Computed values

When CuPt-type In$_{0.5}$Ga$_{0.5}$As is calculated with PBE+D3, the calculated band gap is 0.00 eV. Experiment gives In0.5Ga0.5As (alloy) a band gap of 0.8 eV (polycrystal, 100 K, direct, n = 5e16 to 2.5e18 cm-3, photoconductivity).
We ran PBEsol+D3(BJ) on a sheet of δ-gallium(II) selenide (space group P6$_{3}$mc, hexagonal) (layer count 3) and found that its calculated band gap is 1.30 eV. Experimentally, GaSe (P63mc) has a band gap of 3.5 eV (film, 1 layer, 77 K, scanning tunnelling spectroscopy).